At the mBJ level, GeSiO4 (I-4m2, No. 119) (fixed SnSiO4 cell) (remark: doubtful) shows a hole conductivity effective mass (directional harmonic mean) of 4.591 mₑ.
When unstrained TiBaO3 (Pm-3m) is measured, the band gap is 3.41 eV (thermal gap from high-temperature equilibrium conductivity (above 600 C), conductivity minimum vs PO2). At the PBEsol level, cubic TiBaO3 (Pm-3m, No. 221) (+2.25% [001]/[110] shear strain) shows a calculated energy gap of 1.66 eV.
According to r²SCAN+D3(BJ), SnTiS2Se2 (P3m1, No. 156) has a calculated smallest direct gap of 0.497 eV.
According to TPSS, Li (Im-3m, No. 229) has a D(E) averaged from about 0.2 eV below to about 0.2 eV above E_F of 0.472 states/eV per atom and a mean magnitude of the group velocity on the Fermi surface of 8.568 10⁵ m/s.
At the PBEsol level, In4CdMgO8 (F-43m, No. 216) (uniaxial [110] strain of -2%) (remark: doubtful) shows a hole conductivity effective mass (directional harmonic mean) of 3.175 mₑ.
At the PET-OMAD-S+D3(BJ) (machine-learned potential) level, MgZn4CdO6 (P3m1) (+1.6% biaxial strain in the (0001) plane) shows an average volume per atom of 12.4 Å^3/atom.
At the LDA level, ZrTe2 (Pa-3, No. 205) shows a bulk modulus of 74 GPa.
At the r²SCAN level, Mo2SiGe3 (Pm, No. 6) shows an average volume per atom of 15.3 Å^3/atom.
At the r²SCAN level, Al2Th3 (P4/mbm, No. 127) ((001) in-plane biaxial strain of -1.5%) shows a lowest optical phonon frequency at Γ (imaginary shown as negative) of 39.13 cm⁻¹.
Experiment gives BaS (Fm-3m) a volume of 32.58 Å³/atom (diffraction). According to r²SCAN, B1 BaS has an average volume per atom of 33.4 Å^3/atom.
According to r²SCAN, Ga2PSb (R3m, No. 160) (remark: doubtful: it includes the strain energy of another functional's geometry) has a heat of formation of -0.28 eV per atom.
At the r²SCAN level, CaIn2 (P63/mmc) shows a heat of formation of -0.59 eV per atom.
According to rev-vdW-DF2, SbBN2 (R3m, No. 160) has an average volume per atom of 10.8 Å^3/atom.
At the LDA level, Ga4P2AsSb (P-42m, No. 111) shows a bulk modulus of 75 GPa.
At the PBE+D3(BJ) level, PtSnS4 (C2/m, No. 12) ((100) in-plane biaxial strain of +1%) shows a cell length a of 12.38 angstrom, a unit cell dimension b of 3.651 angstrom, a c lattice constant of 6.319 angstrom, a density of 5.952 g/cm3, a ⟨d_NN⟩ of 2.432 angstrom and a minimum first-shell coordination distance d_min of S of 2.395 angstrom.
As measured, Nb2MgO6 (Pbcn) has an optical gap of 4.2 eV (single crystal, 15 K, optical absorption edge). At the HSE06@PBE level, Nb2MgO6 (P-421m, No. 113) shows a calculated energy gap of 4.43 eV.
At the PBEsol level, LuLaO3 (P3m1, No. 156) ((0001) in-plane biaxial strain of -1%) shows a lowest optical phonon frequency at Γ (imaginary shown as negative) of 99.44 cm⁻¹, a one-third of the trace of the high-frequency dielectric tensor of 4.775, a long-wavelength refractive index n_∞ averaged over polarisation directions of 2.185 and a birefringence (n_e − n_o) of -0.041.
When unstrained WB (I41/amd) is measured, the volume is 10.27 Å³/atom (diffraction). At the MACE-MPA-0 (machine-learned potential) level, beta-WB (uniaxial [001] strain of +0.75%) shows an average volume per atom of 10.5 Å^3/atom.
At the rev-vdW-DF2 level, Al6Cu2Ir (I4/mmm, No. 139) (external pressure of 3 GPa) shows a D(E) averaged from about 0.2 eV below to about 0.2 eV above E_F of 0.325 states/eV per atom.
According to revPBE, Pt has a D(E) averaged from about 0.2 eV below to about 0.2 eV above E_F of 1.933 states/eV per atom and a mean magnitude of the group velocity on the Fermi surface of 3.971 10⁵ m/s.
At the GFN1-xTB (tight binding) level, InN ((0001) in-plane biaxial strain of -1.5%) shows a strain-induced change in total energy of 3.313 meV per atom and a mean in-plane stress (negative in compression) of -2.052 GPa.
According to MACE-MPA-0 (machine-learned potential), Sr2TiRuO6 (P4/mbm) has a bulk modulus of 159 GPa.
According to PBEsol, CoPtFe2 (Pmmm, No. 47) has a D(E) averaged from about 0.2 eV below to about 0.2 eV above E_F of 1.075 states/eV per atom, a mean magnitude of the group velocity on the Fermi surface of 2.948 10⁵ m/s, a spin polarisation in the vicinity of the Fermi level of -53.29 % and a maximum local spin moment of 2.659 μ_B.
At the HSE06@PBE level, NbLi2SbO6 (R3, No. 146) shows a calculated energy gap of 4.83 eV.
At the PBEsol level, ZrHf3O8 (Amm2, No. 38) ([100] axis strained by +1.6%, remaining dimensions unchanged) shows a ⟨d_NN⟩ of 2.077 angstrom, a minimum first-shell coordination distance d_min of Zr of 2.070 angstrom and a longest center-to-vertex distance in the Zr coordination polyhedron of 2.092 angstrom.
At the MACE-MPA-0 (machine-learned potential) level, Ge9Si (R3m, No. 160) (remark: without LO-TO splitting) shows a highest phonon wavenumber at q = 0 (without LO–TO splitting) of 345 cm⁻¹.
At the vdW-DF level, V2ZrHf2O10 (R3m, No. 160) shows a maximum local spin moment of 1.091 μ_B.
At the PBEsol level, InSc2N3 (P4/mmm, No. 123) shows a calculated smallest direct gap of 0.279 eV.
According to HSE06, AlYN2 (R-3m, No. 166) has a calculated energy gap of 1.31 eV.
According to r²SCAN+rVV10, SnSi5 (P21/m) (+2% biaxial strain in the (001) plane) has a hole conductivity effective mass (directional harmonic mean) of 0.228 mₑ, a strain-induced change in total energy of 10.45 meV per atom and a mean in-plane stress (negative in compression) of 3.659 GPa.
At the HSE06@PBE level, Al4Sb3P (P-43m, No. 215) ((001) biaxial strain, ε_∥ = -3%, ε_⊥ = 0) shows a calculated energy gap of 1.30 eV.
When unstrained MnCdTe2 (alloy, F-43m) is measured, the band gap is 2.2 eV (293 K, optical absorption edge). According to PBEsol, MnCdTe2 (Cmmm, No. 65) ((100) in-plane biaxial strain of +2%) has a calculated energy gap of 0.00 eV.